DFT results

Within vdW-DF-cx, tin(II) chloride in Fm$\bar{3}$m is found to have a ΔE (vs. Pnma phase) of 63.12 meV/atom.
Sn$_2$HgSeTe$_2$ in Imm2 was studied in DFT (r2SCAN), where its mean atomic volume equals 29.5 Å³ per atom.
ZrCo$_5$Al$_2$ in R$\bar{3}$m was studied in DFT (r2SCAN) (remark: doubtful), where its E$_f$ equals -0.34 eV atom⁻¹.
Within DFT (LDA), NbMnPd$_6$ in P4/mmm (at 10 GPa) is found to have a theoretical VBM–CBM gap of 0.00 eV.
Sr$_4$In$_2$Cu$_6$Sn$_3$Ge$_5$ in Fmm2 was studied in hybrid DFT (HSE06), where its mean atomic volume equals 21.4 Å³ per atom.
dimolybdenum boride in P$\bar{3}$1m was studied in SevenNet-l3i5 (machine-learned potential), where its bulk modulus B$_0$ equals 293 GPa. As measured, Mo2B (I4/mcm) has a bulk modulus of 310 GPa (powder, XRD in a diamond anvil cell to 40 GPa).
Within DFT (LDA), iridium(VI) oxide in R$\bar{3}$c (-2% isotropic strain within the (11$\bar{2}$0) plane) is found to have a density of electronic states g(E) within roughly 0.2 eV on either side of the Fermi level of 0.447 states/eV per atom.
Within PET-OMat-S (machine-learned potential), D03-ordered triiron aluminide (+1.5% uniaxial strain parallel to [110]) is found to have a strain energy E$_s$ of 0.735 meV/atom and a uniaxial stress σ (positive in tension) of 1.399 GPa.
Within SOGGA, Hg$_4$Mg$_3$Se$_2$Te$_5$ in R3m is found to have an E$_f$ of -0.43 eV atom⁻¹.
Rh2CoPtAl4 in R-3m was studied in DFT (r2SCAN) (remark: doubtful), where its mean atomic volume equals 13.2 Å³ per atom.
Within PET-OMat-S (machine-learned potential), NbSn$_2$ in Fddd (+0.8% isotropic strain within the (001) plane) is found to have a strain energy E$_s$ of 1.748 meV/atom and a mean in-plane stress (negative in compression) of 1.497 GPa.
Sc3Rh2Ag3 in P-62m was studied in DFT (r2SCAN), where its E$_f$ equals -0.57 eV atom⁻¹.
Within DFT (PBEsol), SrPdCu$_4$ in P$\bar{6}$m2 (+0.75% isotropic strain within the (0001) plane) is found to have a strain energy E$_s$ of 0.442 meV/atom and a mean in-plane stress (negative in compression) of 1.181 GPa.
Within DFT (r2SCAN), famatinite-type Cu$_3$SbSe$_4$ is found to have a theoretical VBM–CBM gap of 0.00 eV. When Cu3SbSe4 (I-42m) is measured, the band gap is 0.31 eV.
ZrNbCN in Pmma (+1% biaxial (001) strain at constant perpendicular cell length) was studied in TM, where its reflectivity R(λ = 589 nm) equals 35.99 %, its n at 589 nm equals 2.474, its extinction coefficient k at 589 nm equals 1.842, its n at 193 nm equals 2.078 and its extinction coefficient k at 193 nm equals 2.197.
C$_8$H$_9$NOS in P$\bar{1}$ (at 1.5 GPa) was studied in DFT (LDA) (remark: doubtful), where its reciprocal of the direction-averaged inverse hole effective mass equals 2.621 m₀.